| crystal | space group | case | functional | remark | volume [A^3/atom] | experiment |
|---|---|---|---|---|---|---|
| Fe2Co3Pt3 | P-4m2 | +2.4% uniaxial strain along [001] | EAM (force field) | - | 12.4 | - |
| LiInSnO4 | Pmc21, orthorhombic | - | SevenNet-l3i5 (machine-learned potential) | - | 12.6 | - |
| cubic perovskite cesium lead trifluoride | - | (001) biaxial strain, ε = -0.75% | PBEsol | - | 21.9 | unstrained CsPbF3 (Pm-3m): volume 21.77 Å³/atom (diffraction) |
| BaPtAl | P-6m2, hexagonal | - | PBEsol | - | 26.6 | - |
| Pb4SSeTe2 | Fmmm, orthorhombic | - | LDA | - | 28.9 | - |
| In4P3As | Cm, monoclinic | - | RPBE | - | 28.4 | - |
| Sc2InN3 | I4/mmm, tetragonal | - | WC | - | 11.8 | - |
| Ga3AsSb2 | P3m1, trigonal | (0001) biaxial strain, ε = +2% | PBE+D3 | - | 28.5 | - |
| Fe2PtNi | R3m | - | PBEsol | - | 12.4 | - |
| tungsten carbide | P63mc, hexagonal | - | PBE | - | 12.7 | WC (P-6m2): volume 10.32 Å³/atom (diffraction) |
| Pb2ZrHfO6 | Cm, monoclinic | - | SevenNet-l3i5 (machine-learned potential) | - | 15.0 | - |
| cubic perovskite potassium magnesium hydride | - | (001) biaxial strain, ε = -0.75% | r²SCAN | - | 12.5 | unstrained KMgH3 (Pm-3m): volume 13.04 Å³/atom (diffraction) |
| MnFe2Co | P-6m2 | - | PBE | doubtful | 10.6 | - |
| cadmium telluride | P63/mmc, hexagonal | - | MACE-MPA-0 (machine-learned potential) | - | 29.1 | CdTe (F-43m): volume 34.01 Å³/atom (diffraction) |
| TiCu | Amm2, orthorhombic | -2% axial strain in the [100] direction | PET-OMAD-S (machine-learned potential) | - | 13.8 | unstrained TiCu (P4/mmm): volume 14.08 Å³/atom (diffraction) |
| lanthanum lutetium oxide | P3m1, trigonal | (0001) biaxial strain, ε = +2% | PET-OMat-S (machine-learned potential) | - | 15.0 | - |
| rock-salt yttrium monoselenide | Fm-3m, cubic | - | PET-MAD-S 1.6 (machine-learned potential) | - | 23.9 | volume 23.76 Å³/atom (diffraction) |
| CdZnO2 | P-4m2, tetragonal | +0.75% axial strain in the [100] direction | PET-MAD-S 1.6 (machine-learned potential) | - | 13.8 | - |
| CuIn | R-3m | - | PBE | - | 18.6 | - |
| titania | Pca21, orthorhombic | under 6 GPa pressure | SevenNet-0+D3(BJ) (machine-learned potential) | - | 10.0 | TiO2 (P42/mnm) at ambient pressure: volume 10.41 Å³/atom (diffraction) |
| sulphur | P3221, trigonal | - | PET-OMAD-S+D3(BJ) (machine-learned potential) | - | 20.8 | S (Fddd): volume 25.76 Å³/atom (298 K, diffraction) |
| titanium orthosilicate | Cmmm, orthorhombic | under 5 GPa pressure | rigid-ion Morse (force field) | - | 9.2 | - |
| BaSrHfTiO6 | F-43m | -1.6% biaxial strain in the (001) plane | PET-MAD-S 1.6 (machine-learned potential) | - | 13.0 | - |
| LuScTa2O8 | P2, monoclinic | - | rSCAN | - | 12.1 | - |
| L10 PtPd | - | - | rVV10 | - | 16.0 | - |
| ZnSnAs2 | P3m1 | - | PBE | - | 26.3 | ZnSnAs2 (I-42d): volume 25.04 Å³/atom (diffraction) |
| CoZn | P-6m2, hexagonal | - | MACE-MPA-0 (machine-learned potential) | - | 12.3 | - |
| BaSrPdO3 | Imm2, orthorhombic | under 3 GPa pressure | PBEsol | - | 15.6 | - |
| Ga2AlBN4 | P3m1, trigonal | - | PBEsol | - | 9.8 | - |
| Hf3TiSi8 | C222, orthorhombic | (001) biaxial strain, ε = +3% | PET-MAD-S 1.6 (machine-learned potential) | - | 16.2 | - |
| white tin (tin) | - | (001) biaxial strain, ε = -2% | PET-MAD-S 1.6 (machine-learned potential) | - | 26.9 | unstrained Sn (I41/amd): volume 27.06 Å³/atom (298 K, diffraction) |
| GaAlN2 | Cm, monoclinic | - | LDA | - | 10.7 | - |